Within r2SCAN+U, triclinic KNiH9C2O10 (P-1) (remark: has imaginary modes; without LO-TO splitting) is found to have a top zone-centre optical mode of 3530 1/cm.

Ac2O3 (P-3m1) was studied in r²SCAN (remark: without LO-TO splitting), where its top zone-centre optical mode equals 421 1/cm.

β-SnSe (Cmcm) was studied in r2SCAN+rVV10 (remark: has imaginary modes; without LO-TO splitting), where its top zone-centre optical mode equals 170 1/cm.

Within r2SCAN+rVV10, monoclinic Bi4MnS7 (C2/m) (remark: without LO-TO splitting) is found to have a top zone-centre optical mode of 296 1/cm.

orthorhombic Ag3Cr2O8 (Cmce) was studied in r²SCAN (remark: has imaginary modes; without LO-TO splitting), where its top zone-centre optical mode equals 862 1/cm.

mullite-type Bi2Ga2Al2O9 was studied in r²SCAN (remark: has imaginary modes; without LO-TO splitting), where its top zone-centre optical mode equals 868 1/cm.

monoclinic Sr2PtHfO6 (C2/m) was studied in r²SCAN (remark: without LO-TO splitting), where its top zone-centre optical mode equals 815 1/cm.

monoclinic Ni5O6 (C2/m) was studied in r2SCAN+U (remark: without LO-TO splitting), where its top zone-centre optical mode equals 568 1/cm.

tetragonal Cs3YF6 (I4/mmm) was studied in r²SCAN (remark: has imaginary modes; without LO-TO splitting), where its top zone-centre optical mode equals 485 1/cm.

Within r2SCAN+U, rhombohedral LaFeO3 (remark: has imaginary modes; without LO-TO splitting) is found to have a top zone-centre optical mode of 684 1/cm. When LaFeO3 (Pnma) is measured, the highest zone-centre phonon is 641.9 cm⁻¹ (powder, 80 K, Raman).

Within r2SCAN+U, monoclinic Mn2VO3(PO4) (Cm) (remark: without LO-TO splitting) is found to have a top zone-centre optical mode of 1038 1/cm.

Within r²SCAN, orthorhombic CuS (Cmcm) (remark: without LO-TO splitting) is found to have a top zone-centre optical mode of 450 1/cm. Experimentally, CuS (hexagonal, P63/mmc) has a highest zone-centre phonon of 474 cm⁻¹ (film, Raman spectroscopy).